Calculated properties

## NiSeTe in P3m1, Cl-on-Te substitution (ClTe), site fraction 1/9
DFT (LDA) results
remark: doubtful: it includes the strain energy of another functional's geometry
substitution energy: -0.53 eV

## In2GaSbAs2 in P3m1, Zn substituting for Ga, 1 in 4
PBE+D3(BJ) results
remark: doubtful: it includes the strain energy of another functional's geometry
substitution energy: 0.59 eV

## PtPdSi2 in Pmn21, Zn substituting for Si (site 1 of 2), 1 in 16
optB88-vdW results
remark: doubtful: it includes the strain energy of another functional's geometry
substitution energy: -0.62 eV

## BiCe2O2 in I4/mmm
SevenNet-0 (machine-learned potential) results
volume: 21.3 Å³ per atom
observed: volume 22.35 Å³/atom (diffraction)